Calculated properties

DFT-PBEsol gives orthorhombic SrIn2O4 (Pnma) (-2% biaxial strain in the (010) plane) a volume of 12.9 Å³ per atom. In the lab, unstrained SrIn2O4 (Pnma) shows a volume of 13.10 Å³/atom (diffraction). DFT (LDA) predicts that zinc-blende SiGe (F-43m) has a volume of 20.6 Å³ per atom. DFT-PBEsol gives tetragonal YCoSi (P4/nmm) a volume of 16.8 Å³ per atom. SCAN+rVV10 gives rhombohedral Mg2SbN (R-3m) a volume of 16.4 Å³ per atom. PET-OMAD-S (machine-learned potential) predicts that NaCaBN2 (I-4m2) has a volume of 17.5 Å³ per atom. HSEsol gives Ti4WCo3 (P4/mmm) a volume of 13.2 Å³ per atom. PET-MAD-S 1.6 (machine-learned potential) gives MgAgCu (P4/nmm) a volume of 15.8 Å³ per atom. r²SCAN+D3(BJ) gives monoclinic B2ClBr5 (Pm) (at 2 GPa) a volume of 25.4 Å³ per atom. DFT (r2SCAN) gives HfTa2W3C6 (P4/mmm) a volume of 10.9 Å³ per atom. DFT-PBEsol predicts that rhombohedral ZnInAsSe (R3m) has a volume of 25.5 Å³ per atom. EAM (force field) predicts that hexagonal ZrNiCuAl (P6_3mc) has a volume of 15.5 Å³ per atom. PET-OMat-S (machine-learned potential) predicts that orthorhombic Mo2CuRh (Pmm2) has a volume of 14.3 Å³ per atom. HSE12 predicts that orthorhombic InGa2SbAs2 (Imm2) has a volume of 26.5 Å³ per atom. DFT (r2SCAN) predicts that monoclinic Zn2Si2P3Sb (C2) has a volume of 20.8 Å³ per atom. r²SCAN+rVV10 predicts that rhombohedral VSnO2 (R-3m) has a volume of 13.4 Å³ per atom. PET-OMat-S (machine-learned potential) predicts that trigonal CoPd2Si6 (P-3m1) (remark: doubtful: it relaxed to a cell whose proportions differ from the given one's by over 8%) has a volume of 15.0 Å³ per atom.